Relaxed structures from a DFT study of Fe on Cd's site in CdSe (P63mc)

They can include metastable forms and reference structures, such as a clean host or a free molecule. Learned potentials proposed many of the starting structures, and made any amorphous part.

A periodic cell (Cd23FeSe24, net moment 4 μB), relaxed in HSE06:
48
Lattice="8.6326 0 -7.0431 -4.3163 7.476 -7.0431 4.3163 7.476 7.0431" pbc="T T T"
Cd 4.319 4.986 -10.568
Se 4.298 4.975 -7.917
Se 2.134 8.726 -7.931
Se 6.459 8.707 -7.933
Cd 6.477 6.202 -7.063
Cd 4.348 2.484 -7.027
Fe 8.622 2.49 -7.031
Cd -2.178 6.245 -7.022
Cd 2.141 6.229 -7.039
Cd 8.624 9.95 -7.043
Cd 4.303 9.963 -7.034
Se 8.643 2.501 -4.516
Se 4.313 2.488 -4.376
Se -2.138 6.228 -4.369
Se 2.149 6.229 -4.386
Se 6.478 6.233 -4.408
Se 0.009 9.972 -4.41
Se 4.325 9.974 -4.388
Se 8.651 9.966 -4.392
Se 6.484 13.718 -4.408
Cd 2.147 1.255 -3.477
Cd 6.507 1.266 -3.543
Cd 0.01 4.962 -3.476
Cd 4.321 4.992 -3.527
Cd 8.636 4.971 -3.539
Cd -2.164 8.743 -3.544
Cd 2.163 8.723 -3.519
Cd 6.491 8.722 -3.523
Cd 0.012 12.46 -3.524
Cd 4.328 12.475 -3.524
Se 4.311 4.984 -0.876
Se 8.639 4.983 -0.886
Se 2.149 8.69 -0.872
Se 6.498 8.721 -0.875
Se 0 12.444 -0.873
Se 4.291 12.469 -0.875
Se 2.028 1.288 -0.822
Se -0.006 4.858 -0.813
Se 10.898 8.78 -0.832
Cd 4.268 2.483 -0.019
Cd 2.135 6.194 0.017
Cd 6.474 6.225 0.003
Cd 10.801 6.252 -0.02
Cd 4.316 9.959 -0.024
Se 4.328 9.973 2.625
Se 2.165 6.245 2.669
Se 6.482 6.247 2.653
Cd 2.186 8.742 3.553

A periodic cell (Cd23FeSe24, charge +2), relaxed in HSE06:
48
Lattice="8.6326 0 -7.0431 -4.3163 7.476 -7.0431 4.3163 7.476 7.0431" pbc="T T T"
Se 6.466 8.704 -7.973
Se 2.14 8.754 -7.96
Se 4.289 4.979 -7.936
Cd 6.424 6.209 -7.069
Cd 6.521 13.693 -7.056
Cd 4.329 2.54 -6.975
Fe 8.623 2.492 -7.039
Cd -2.199 6.201 -6.97
Cd 2.143 6.254 -7.028
Cd 4.323 9.986 -7.028
Se 8.639 2.495 -4.76
Se 2.139 6.229 -4.374
Se 6.479 6.24 -4.444
Se 0.017 9.98 -4.422
Se 4.33 9.982 -4.392
Se 8.663 9.953 -4.382
Se 6.489 13.715 -4.43
Se 4.302 2.494 -4.34
Se -2.132 6.216 -4.334
Cd 6.463 1.228 -3.557
Cd 8.626 5.026 -3.574
Cd -2.117 8.727 -3.573
Cd 2.104 1.272 -3.513
Cd 0.03 4.917 -3.525
Cd 4.327 5.017 -3.549
Cd 2.175 8.724 -3.525
Cd 6.49 8.731 -3.531
Cd 8.622 12.449 -3.539
Cd 0.041 12.458 -3.525
Cd 4.328 12.476 -3.521
Se 4.333 5.006 -0.9
Se 8.66 5.006 -0.929
Se 2.146 8.661 -0.877
Se 6.55 8.722 -0.883
Se 0.014 12.443 -0.881
Se 4.285 12.513 -0.874
Se 0.018 4.635 -0.751
Se 11.075 8.905 -0.76
Se 1.851 1.417 -0.733
Cd 4.335 9.967 -0.101
Cd 4.315 2.553 -0.002
Cd 6.495 6.24 0.021
Cd 0.005 9.939 0.006
Cd 2.212 6.201 0.061
Se 4.327 9.967 2.568
Se 2.183 6.244 2.695
Se 6.492 6.266 2.672
Cd 2.211 8.764 3.501

A periodic cell (Cd23FeSe24, charge -2), relaxed in HSE06:
48
Lattice="8.6326 0 -7.0431 -4.3163 7.476 -7.0431 4.3163 7.476 7.0431" pbc="T T T"
Cd 4.339 5.006 -10.578
Cd 6.416 8.793 -10.631
Se 2.126 8.723 -7.985
Se 6.461 8.689 -7.968
Se 4.323 4.964 -7.923
Fe 8.535 2.465 -7.166
Cd 2.158 6.232 -7.073
Cd 6.558 6.16 -7.109
Cd 8.605 9.958 -7.064
Cd -2.187 6.349 -7.047
Cd 4.299 9.932 -7.046
Se 8.647 2.458 -4.743
Se 4.31 2.491 -4.372
Se -2.117 6.249 -4.385
Se 2.171 6.236 -4.411
Se 6.514 6.226 -4.444
Se 0.014 9.989 -4.416
Se 4.332 9.974 -4.395
Se 8.663 9.974 -4.401
Se 6.488 13.709 -4.421
Cd 6.564 1.295 -3.61
Cd 8.646 4.858 -3.602
Cd 0.026 4.983 -3.46
Cd 4.351 5.004 -3.529
Cd 2.159 8.727 -3.52
Cd 6.504 8.711 -3.534
Cd 10.823 8.743 -3.452
Cd 4.335 12.48 -3.51
Cd 2.149 1.281 -3.396
Se 8.622 4.944 -0.931
Se 4.308 4.99 -0.874
Se 2.134 8.686 -0.872
Se 6.473 8.715 -0.883
Se 0.01 12.465 -0.869
Se 4.273 12.489 -0.862
Se 1.933 1.415 -0.756
Se 0.05 4.752 -0.826
Se 10.883 8.769 -0.804
Cd 4.258 2.471 -0.041
Cd 2.112 6.184 0.024
Cd 6.485 6.21 0.005
Cd 10.762 6.23 -0.047
Cd 8.646 9.938 0.013
Cd 4.295 9.971 -0.018
Se 4.333 9.982 2.631
Se 2.159 6.248 2.682
Se 6.501 6.281 2.666
Cd 4.342 5.002 3.52

A periodic cell (Cd23FeSe24, charge -2, net moment 2 μB), relaxed in HSE06:
48
Lattice="8.6326 0 -7.0431 -4.3163 7.476 -7.0431 4.3163 7.476 7.0431" pbc="T T T"
Cd 4.338 5.001 -10.583
Cd 6.429 8.777 -10.609
Se 2.131 8.717 -7.951
Se 4.302 4.972 -7.931
Se 6.453 8.699 -7.944
Cd 2.146 6.224 -7.064
Cd 6.527 6.177 -7.104
Cd -2.181 6.3 -7.055
Cd 8.608 9.957 -7.063
Cd 4.295 9.949 -7.047
Se 8.638 2.491 -4.568
Se 4.315 2.495 -4.4
Se 2.169 6.233 -4.408
Se 6.506 6.239 -4.433
Se -2.127 6.251 -4.398
Se 0.007 9.981 -4.422
Se 4.33 9.974 -4.397
Se 8.661 9.972 -4.409
Se 6.489 13.717 -4.425
Cd 6.534 1.283 -3.573
Cd 8.648 4.912 -3.567
Cd 2.162 1.271 -3.452
Cd 0.019 4.987 -3.467
Cd 4.349 4.999 -3.537
Cd 2.158 8.728 -3.526
Cd 6.505 8.721 -3.531
Cd 10.816 8.735 -3.452
Cd 4.339 12.479 -3.521
Se 4.3 4.981 -0.885
Se 8.63 4.971 -0.902
Se 2.135 8.686 -0.88
Se 6.475 8.719 -0.882
Se -0.004 12.455 -0.882
Se 4.283 12.457 -0.875
Se 2.023 1.313 -0.829
Se -0.001 4.825 -0.844
Se 10.893 8.785 -0.83
Cd 10.775 6.282 -0.054
Fe -0.018 2.475 -0.034
Cd 4.245 2.461 -0.045
Cd 2.087 6.169 -0.005
Cd 6.472 6.216 -0.008
Cd 8.676 9.93 -0.018
Cd 4.293 9.954 -0.006
Se 6.497 6.258 2.641
Se 4.328 9.979 2.629
Se 2.162 6.246 2.652
Cd 4.334 5 3.51

A periodic cell (Cd23FeSe24, charge -1, net moment 3 μB), relaxed in HSE06:
48
Lattice="8.6326 0 -7.0431 -4.3163 7.476 -7.0431 4.3163 7.476 7.0431" pbc="T T T"
Cd 4.325 4.998 -10.569
Cd 6.419 8.758 -10.588
Se 4.304 4.972 -7.915
Se 2.138 8.724 -7.923
Se 6.463 8.7 -7.923
Cd 6.521 6.177 -7.079
Fe 8.623 2.481 -7.041
Cd 2.147 6.225 -7.045
Cd -2.176 6.3 -7.044
Cd 4.307 9.958 -7.04
Cd 8.624 9.956 -7.048
Se 8.639 2.5 -4.536
Se 4.316 2.483 -4.386
Se -2.134 6.236 -4.381
Se 2.154 6.224 -4.391
Se 6.487 6.23 -4.407
Se 0 9.969 -4.403
Se 4.322 9.974 -4.386
Se 8.654 9.969 -4.394
Se 6.482 13.721 -4.409
Cd 6.541 1.289 -3.547
Cd 8.645 4.928 -3.546
Cd 4.329 4.982 -3.523
Cd 2.151 8.719 -3.521
Cd 6.493 8.717 -3.525
Cd 4.328 12.482 -3.523
Cd 2.156 1.264 -3.436
Cd 0.005 4.972 -3.435
Cd 10.819 8.737 -3.447
Se 4.31 4.981 -0.869
Se 8.637 4.98 -0.88
Se 2.151 8.69 -0.871
Se 6.485 8.725 -0.876
Se -0.001 12.453 -0.868
Se 4.288 12.466 -0.874
Se 2.019 1.315 -0.815
Se -0.003 4.826 -0.816
Se 10.91 8.792 -0.822
Cd 4.243 2.456 -0.029
Cd 2.095 6.172 -0.001
Cd 6.471 6.224 -0.002
Cd 10.79 6.293 -0.037
Cd 8.696 9.929 -0.006
Cd 4.309 9.961 -0.007
Se 4.328 9.976 2.633
Se 2.161 6.25 2.66
Se 6.478 6.252 2.651
Cd 4.321 4.986 3.521

A periodic cell (Cd23FeSe24, charge +2, net moment 4 μB), relaxed in HSE06:
48
Lattice="8.6326 0 -7.0431 -4.3163 7.476 -7.0431 4.3163 7.476 7.0431" pbc="T T T"
Se 4.297 4.982 -7.925
Se 2.143 8.735 -7.943
Se 6.469 8.706 -7.945
Cd 6.459 6.212 -7.054
Cd 6.502 13.701 -7.055
Cd 4.331 2.516 -6.999
Fe 8.629 2.49 -7.027
Cd -2.181 6.228 -7.001
Cd 2.15 6.242 -7.029
Cd 4.317 9.972 -7.03
Cd 8.637 9.951 -7.028
Se 8.634 2.488 -4.591
Se 4.302 2.487 -4.361
Se -2.145 6.22 -4.361
Se 2.139 6.228 -4.383
Se 6.47 6.232 -4.419
Se 0.006 9.969 -4.416
Se 4.32 9.971 -4.393
Se 8.649 9.955 -4.381
Se 6.477 13.705 -4.419
Cd 6.467 1.232 -3.539
Cd 0.007 4.942 -3.5
Cd 4.309 4.995 -3.526
Cd 8.619 4.989 -3.547
Cd -2.143 8.723 -3.541
Cd 2.155 8.719 -3.514
Cd 6.475 8.719 -3.515
Cd 0.01 12.449 -3.522
Cd 8.618 12.449 -3.525
Cd 4.315 12.463 -3.517
Se 4.322 4.996 -0.884
Se 8.649 4.988 -0.905
Se 2.145 8.684 -0.872
Se 6.514 8.727 -0.874
Se 0.009 12.443 -0.88
Se 4.292 12.491 -0.874
Se 1.983 1.334 -0.798
Se 0.003 4.79 -0.797
Se 10.953 8.824 -0.801
Cd 4.306 2.516 -0.01
Cd 2.176 6.209 0.043
Cd 6.49 6.235 0.01
Cd 4.322 9.968 -0.046
Se 4.32 9.969 2.603
Se 2.162 6.242 2.682
Se 6.479 6.246 2.658
Cd 2.189 8.742 3.534
Cd 6.436 8.728 3.539

A periodic cell (Cd23FeSe24, charge -2, net moment 4 μB), relaxed in HSE06:
48
Lattice="8.6326 0 -7.0431 -4.3163 7.476 -7.0431 4.3163 7.476 7.0431" pbc="T T T"
Cd 4.319 4.993 -10.568
Cd 6.448 8.754 -10.584
Se 4.296 4.969 -7.92
Se 2.134 8.727 -7.933
Se 6.462 8.703 -7.934
Cd 6.475 6.198 -7.064
Cd 4.351 2.474 -7.032
Cd -2.177 6.247 -7.02
Cd 2.142 6.229 -7.041
Cd 4.306 9.959 -7.025
Cd 8.623 9.955 -7.04
Se 8.632 2.502 -4.553
Se 4.314 2.488 -4.38
Se -2.136 6.235 -4.367
Se 2.15 6.226 -4.387
Se 6.484 6.234 -4.411
Se 0.004 9.972 -4.404
Se 4.322 9.973 -4.383
Se 8.653 9.968 -4.387
Se 6.484 13.717 -4.409
Cd 2.15 1.259 -3.482
Cd 6.507 1.27 -3.54
Cd 0.01 4.964 -3.471
Cd 4.325 4.993 -3.524
Cd 8.636 4.963 -3.54
Cd 2.156 8.721 -3.517
Cd 6.488 8.723 -3.522
Cd 0.017 12.463 -3.524
Cd 4.331 12.474 -3.516
Se 4.308 4.981 -0.875
Se 8.639 4.978 -0.893
Se 2.14 8.683 -0.871
Se 6.499 8.719 -0.879
Se -0.002 12.448 -0.875
Se 4.29 12.469 -0.873
Se 2.024 1.29 -0.829
Se -0.003 4.847 -0.806
Se 10.918 8.784 -0.821
Fe 0.006 2.49 -0.012
Cd 4.27 2.48 -0.013
Cd 2.132 6.196 0.026
Cd 6.473 6.224 0.003
Cd 10.793 6.252 -0.019
Cd 4.31 9.955 -0.024
Se 4.33 9.972 2.62
Se 6.49 6.248 2.655
Se 2.164 6.252 2.679
Cd 2.186 8.75 3.564

A periodic cell (Cd23FeSe24, charge +1, net moment 5 μB), relaxed in DD-RSH-CAM:
48
Lattice="8.6326 0 -7.0431 -4.3163 7.476 -7.0431 4.3163 7.476 7.0431" pbc="T T T"
Se 4.296 4.98 -7.924
Se 2.143 8.733 -7.94
Se 6.464 8.709 -7.942
Cd 6.442 6.218 -7.052
Cd 6.495 13.695 -7.056
Cd 4.317 2.514 -7.003
Fe 8.627 2.489 -7.031
Cd 2.145 6.236 -7.031
Cd 4.312 9.97 -7.025
Cd 8.63 9.951 -7.034
Se 8.637 2.495 -4.567
Se 4.305 2.491 -4.359
Se -2.145 6.219 -4.358
Se 2.142 6.231 -4.381
Se 6.469 6.235 -4.414
Se 0.01 9.971 -4.409
Se 4.321 9.972 -4.387
Se 8.647 9.957 -4.383
Se 6.479 13.708 -4.416
Cd 6.466 1.232 -3.538
Cd 0.012 4.949 -3.515
Cd 4.313 5.001 -3.529
Cd 8.62 5.005 -3.542
Cd -2.132 8.721 -3.542
Cd 2.165 8.722 -3.514
Cd 6.482 8.724 -3.52
Cd 0.02 12.454 -3.525
Cd 4.323 12.466 -3.521
Cd 8.622 12.452 -3.529
Se 4.319 4.993 -0.881
Se 8.643 4.988 -0.899
Se 2.143 8.682 -0.868
Se 6.512 8.721 -0.874
Se 0.005 12.444 -0.878
Se 4.295 12.484 -0.873
Se 2.003 1.316 -0.802
Se -0.001 4.813 -0.803
Se 10.93 8.812 -0.812
Cd 4.309 2.515 -0.004
Cd 2.175 6.208 0.044
Cd 6.481 6.232 0.009
Cd 4.319 9.962 -0.047
Cd 2.136 13.684 0.042
Se 4.325 9.968 2.607
Se 2.165 6.24 2.686
Se 6.484 6.244 2.66
Cd 2.188 8.747 3.515
Cd 6.447 8.726 3.53

A periodic cell (Cd23FeSe24, net moment 4 μB), relaxed in DD-RSH-CAM:
48
Lattice="8.6326 0 -7.0431 -4.3163 7.476 -7.0431 4.3163 7.476 7.0431" pbc="T T T"
Cd 4.318 4.986 -10.568
Se 4.296 4.976 -7.917
Se 2.138 8.724 -7.928
Se 6.459 8.711 -7.93
Cd 6.471 6.209 -7.062
Cd 4.338 2.485 -7.027
Fe 8.622 2.49 -7.031
Cd -2.174 6.235 -7.021
Cd 2.141 6.229 -7.039
Cd 8.625 9.95 -7.043
Cd 4.304 9.963 -7.032
Se 8.644 2.502 -4.483
Se 4.313 2.489 -4.376
Se -2.14 6.228 -4.369
Se 2.151 6.231 -4.388
Se 6.477 6.235 -4.407
Se 0.011 9.973 -4.409
Se 4.325 9.974 -4.387
Se 8.649 9.967 -4.393
Se 6.483 13.715 -4.408
Cd 2.149 1.253 -3.486
Cd 6.502 1.262 -3.537
Cd 0.011 4.965 -3.483
Cd 4.321 4.993 -3.527
Cd 8.635 4.978 -3.534
Cd -2.158 8.74 -3.538
Cd 2.163 8.723 -3.519
Cd 6.489 8.722 -3.523
Cd 0.013 12.46 -3.523
Cd 4.328 12.474 -3.524
Se 4.313 4.985 -0.876
Se 8.636 4.981 -0.883
Se 2.149 8.693 -0.873
Se 6.495 8.72 -0.877
Se -0.001 12.442 -0.873
Se 4.295 12.466 -0.876
Se 2.057 1.272 -0.832
Se -0.007 4.889 -0.824
Se 10.87 8.766 -0.843
Cd 4.277 2.485 -0.018
Cd 2.141 6.201 0.018
Cd 6.474 6.226 0.003
Cd 10.798 6.244 -0.019
Cd 4.315 9.959 -0.025
Se 4.328 9.973 2.623
Se 2.166 6.244 2.668
Se 6.483 6.244 2.652
Cd 2.183 8.741 3.545

A periodic cell (Cd23FeSe24, charge -1, net moment 3 μB), relaxed in DD-RSH-CAM:
48
Lattice="8.6326 0 -7.0431 -4.3163 7.476 -7.0431 4.3163 7.476 7.0431" pbc="T T T"
Cd 4.318 4.989 -10.572
Cd 6.464 8.738 -10.575
Se 4.299 4.972 -7.923
Se 2.142 8.721 -7.924
Se 6.463 8.705 -7.927
Cd 6.473 6.201 -7.061
Cd 4.322 2.482 -7.029
Fe 8.625 2.481 -7.046
Cd -2.176 6.243 -7.027
Cd 2.145 6.222 -7.039
Cd 4.307 9.959 -7.021
Cd 8.628 9.955 -7.041
Se 8.634 2.495 -4.501
Se 4.317 2.49 -4.377
Se -2.141 6.233 -4.374
Se 2.157 6.231 -4.389
Se 6.481 6.237 -4.41
Se 0.005 9.971 -4.4
Se 4.322 9.976 -4.38
Se 8.651 9.967 -4.388
Se 6.483 13.716 -4.408
Cd 2.153 1.254 -3.495
Cd 6.497 1.258 -3.528
Cd 0.013 4.972 -3.494
Cd 4.327 4.994 -3.526
Cd 8.634 4.975 -3.535
Cd 2.16 8.723 -3.519
Cd 6.486 8.725 -3.525
Cd 0.017 12.461 -3.525
Cd 4.328 12.475 -3.521
Se 4.31 4.984 -0.878
Se 8.632 4.975 -0.887
Se 2.145 8.69 -0.874
Se 6.486 8.718 -0.88
Se -0.001 12.447 -0.876
Se 4.292 12.473 -0.877
Se 2.068 1.295 -0.837
Se 0.004 4.874 -0.838
Se 10.862 8.768 -0.822
Cd 4.294 2.489 -0.007
Cd 2.142 6.205 0.023
Cd 6.47 6.225 0.003
Cd 10.79 6.233 -0.017
Cd 4.309 9.963 -0.023
Se 4.33 9.975 2.622
Se 2.166 6.248 2.677
Se 6.487 6.245 2.654
Cd 2.186 8.746 3.549

A periodic cell (Cd23FeSe24, charge +2), relaxed in DD-RSH-CAM:
48
Lattice="8.6326 0 -7.0431 -4.3163 7.476 -7.0431 4.3163 7.476 7.0431" pbc="T T T"
Cd 4.326 5.002 -10.575
Se 4.32 4.977 -7.925
Se 2.149 8.728 -7.945
Se 6.481 8.702 -7.94
Cd 6.508 6.194 -7.072
Cd 4.36 2.491 -7.027
Fe 8.608 2.475 -7.027
Cd 2.165 6.232 -7.041
Cd -2.168 6.267 -7.034
Cd 4.325 9.96 -7.039
Se 8.635 2.503 -4.552
Se 4.304 2.507 -4.378
Se -2.131 6.245 -4.382
Se 2.14 6.244 -4.391
Se 6.478 6.248 -4.425
Se 0.002 9.983 -4.419
Se 4.323 9.992 -4.396
Se 8.657 9.977 -4.386
Se 6.489 13.729 -4.426
Cd 6.482 1.265 -3.551
Cd 8.62 4.982 -3.557
Cd 2.132 1.267 -3.493
Cd 0.011 4.965 -3.484
Cd 4.316 5.015 -3.535
Cd -2.158 8.747 -3.547
Cd 2.161 8.738 -3.525
Cd 6.486 8.739 -3.529
Cd 0.019 12.461 -3.519
Cd 4.326 12.492 -3.535
Se 4.328 4.989 -0.886
Se 8.648 4.977 -0.907
Se 2.163 8.676 -0.876
Se 6.51 8.722 -0.88
Se 0.023 12.439 -0.874
Se 4.302 12.487 -0.886
Se 2.028 1.336 -0.816
Se 0.027 4.815 -0.819
Se 10.912 8.783 -0.825
Cd 4.299 2.499 -0.026
Cd 2.167 6.194 0.031
Cd 6.498 6.23 0.002
Cd 10.818 6.223 -0.032
Cd 0.019 9.938 0.007
Cd 4.331 9.975 -0.047
Se 4.319 9.984 2.611
Se 2.163 6.242 2.674
Se 6.477 6.265 2.651
Cd 2.189 8.742 3.537

A periodic cell (Cd23FeSe24, charge -2), relaxed in DD-RSH-CAM:
48
Lattice="8.6326 0 -7.0431 -4.3163 7.476 -7.0431 4.3163 7.476 7.0431" pbc="T T T"
Cd 4.337 5.001 -10.579
Se 2.142 8.723 -7.985
Se 6.453 8.706 -7.964
Se 4.305 4.969 -7.926
Cd 2.153 6.238 -7.062
Cd 6.489 6.205 -7.086
Cd 8.607 9.951 -7.057
Cd 4.303 2.482 -7.018
Cd -2.178 6.261 -7.019
Cd 4.299 9.941 -7.034
Se 8.657 2.498 -4.659
Se 4.314 2.494 -4.369
Se -2.119 6.249 -4.373
Se 2.17 6.236 -4.407
Se 6.504 6.234 -4.434
Se 0.018 9.988 -4.422
Se 4.332 9.977 -4.391
Se 8.657 9.976 -4.405
Se 6.492 13.714 -4.427
Cd 6.544 1.281 -3.601
Cd 8.643 4.921 -3.581
Cd -2.185 8.784 -3.576
Cd 2.151 1.27 -3.451
Cd 0.03 4.981 -3.484
Cd 4.343 5.008 -3.527
Cd 2.163 8.728 -3.519
Cd 6.502 8.72 -3.532
Cd 0.034 12.473 -3.526
Cd 4.337 12.48 -3.516
Se 4.301 4.982 -0.876
Se 8.621 4.952 -0.926
Se 2.134 8.685 -0.871
Se 6.476 8.711 -0.882
Se 10.833 8.75 -0.85
Se 0.006 12.449 -0.874
Se 4.289 12.475 -0.867
Se 2.017 1.303 -0.795
Se -0.003 4.85 -0.827
Fe -0.073 2.465 -0.121
Cd 4.291 2.478 -0.03
Cd 2.135 6.197 0.03
Cd 6.477 6.213 0.001
Cd 10.771 6.207 -0.038
Cd 4.299 9.963 -0.024
Se 4.334 9.981 2.626
Se 2.168 6.238 2.674
Se 6.504 6.27 2.652
Cd 2.182 8.742 3.538

A periodic cell (Cd23FeSe24, charge -2, net moment 4 μB), relaxed in DD-RSH-CAM:
48
Lattice="8.6326 0 -7.0431 -4.3163 7.476 -7.0431 4.3163 7.476 7.0431" pbc="T T T"
Cd 4.333 4.997 -10.577
Se 2.136 8.723 -7.965
Se 6.45 8.705 -7.966
Se 4.298 4.969 -7.928
Cd 2.146 6.236 -7.061
Cd 6.479 6.204 -7.084
Cd 8.608 9.948 -7.058
Cd -2.182 6.251 -7.025
Cd 4.295 9.945 -7.032
Se 8.632 2.494 -4.561
Se 4.323 2.506 -4.382
Se -2.128 6.243 -4.379
Se 2.175 6.245 -4.411
Se 6.493 6.245 -4.432
Se 0.027 9.982 -4.419
Se 4.332 9.98 -4.392
Se 8.654 9.977 -4.407
Se 6.495 13.71 -4.429
Cd 6.515 1.263 -3.574
Cd 8.636 4.95 -3.573
Cd -2.17 8.768 -3.575
Cd 2.165 1.262 -3.492
Cd 0.033 4.988 -3.508
Cd 4.341 5.012 -3.53
Cd 2.171 8.73 -3.517
Cd 6.498 8.729 -3.529
Cd 0.038 12.472 -3.529
Cd 4.342 12.478 -3.518
Se 2.061 1.292 -0.852
Se 0.001 4.871 -0.862
Se 4.307 4.984 -0.883
Se 8.618 4.953 -0.922
Se 2.136 8.682 -0.872
Se 6.467 8.71 -0.886
Se 0 12.446 -0.881
Se 4.287 12.471 -0.874
Se 10.828 8.75 -0.837
Fe -0.042 2.468 -0.071
Cd 4.292 2.484 -0.027
Cd 2.136 6.192 0.025
Cd 6.476 6.215 -0.002
Cd 10.771 6.209 -0.037
Cd 4.297 9.961 -0.02
Cd 8.613 9.959 0.017
Se 6.506 6.253 2.646
Se 4.333 9.977 2.631
Se 2.177 6.245 2.672
Cd 2.179 8.746 3.541

A periodic cell (Cd23FeSe24, charge +2, net moment 4 μB), relaxed in DD-RSH-CAM with forces of up to 0.10 eV/Å left:
48
Lattice="8.6326 0 -7.0431 -4.3163 7.476 -7.0431 4.3163 7.476 7.0431" pbc="T T T"
Se 4.295 4.984 -7.926
Se 2.146 8.733 -7.943
Se 6.469 8.707 -7.944
Cd 6.454 6.215 -7.053
Cd 6.499 13.695 -7.055
Cd 4.326 2.517 -6.998
Fe 8.629 2.489 -7.03
Cd -2.18 6.222 -6.999
Cd 2.15 6.244 -7.029
Cd 4.316 9.971 -7.03
Cd 8.637 9.951 -7.028
Se 8.633 2.489 -4.565
Se 4.3 2.488 -4.361
Se -2.145 6.218 -4.36
Se 2.139 6.23 -4.384
Se 6.469 6.234 -4.418
Se 0.009 9.969 -4.415
Se 4.32 9.97 -4.392
Se 8.648 9.955 -4.382
Se 6.476 13.702 -4.419
Cd 6.462 1.229 -3.537
Cd 0.008 4.943 -3.506
Cd 4.307 4.995 -3.524
Cd 8.619 4.994 -3.543
Cd -2.139 8.722 -3.54
Cd 2.155 8.72 -3.513
Cd 6.473 8.718 -3.513
Cd 0.01 12.449 -3.523
Cd 8.617 12.448 -3.524
Cd 4.314 12.462 -3.517
Se 4.326 4.998 -0.883
Se 8.649 4.985 -0.904
Se 2.144 8.686 -0.872
Se 6.512 8.729 -0.874
Se 0.01 12.44 -0.88
Se 4.293 12.491 -0.874
Se 2.007 1.32 -0.806
Se 0.005 4.816 -0.803
Se 10.931 8.811 -0.808
Cd 4.313 2.518 -0.01
Cd 2.183 6.213 0.044
Cd 6.492 6.236 0.009
Cd 4.322 9.969 -0.048
Se 4.319 9.97 2.599
Se 2.163 6.243 2.683
Se 6.48 6.245 2.657
Cd 2.188 8.742 3.529
Cd 6.436 8.728 3.532

A periodic cell (Cd23FeSe24, charge -2, net moment 4 μB), relaxed in DD-RSH-CAM:
48
Lattice="8.6326 0 -7.0431 -4.3163 7.476 -7.0431 4.3163 7.476 7.0431" pbc="T T T"
Cd 4.318 4.991 -10.568
Cd 6.46 8.75 -10.577
Se 4.294 4.97 -7.92
Se 2.137 8.725 -7.93
Se 6.46 8.707 -7.931
Cd 6.465 6.207 -7.06
Cd 4.338 2.478 -7.031
Cd -2.175 6.233 -7.018
Cd 2.142 6.228 -7.04
Cd 4.306 9.959 -7.021
Cd 8.624 9.954 -7.039
Se 8.634 2.503 -4.512
Se 4.314 2.491 -4.38
Se -2.137 6.234 -4.366
Se 2.154 6.229 -4.389
Se 6.481 6.237 -4.409
Se 0.008 9.973 -4.404
Se 4.322 9.974 -4.381
Se 8.649 9.969 -4.389
Se 6.483 13.716 -4.408
Cd 2.151 1.256 -3.493
Cd 6.498 1.264 -3.534
Cd 0.013 4.966 -3.485
Cd 4.325 4.995 -3.525
Cd 8.636 4.976 -3.532
Cd 2.158 8.722 -3.517
Cd 6.487 8.725 -3.522
Cd 0.018 12.463 -3.524
Cd 4.33 12.473 -3.517
Se 4.31 4.984 -0.877
Se 8.636 4.976 -0.888
Se 2.14 8.686 -0.874
Se 6.496 8.718 -0.879
Se -0.002 12.444 -0.875
Se 4.293 12.467 -0.875
Se 2.054 1.27 -0.837
Se -0.007 4.881 -0.82
Se 10.886 8.766 -0.837
Fe 0.002 2.489 -0.007
Cd 4.282 2.486 -0.011
Cd 2.14 6.204 0.026
Cd 6.473 6.225 0.003
Cd 10.792 6.238 -0.016
Cd 4.31 9.956 -0.026
Se 4.331 9.973 2.616
Se 2.167 6.25 2.678
Se 6.491 6.245 2.654
Cd 2.183 8.749 3.548
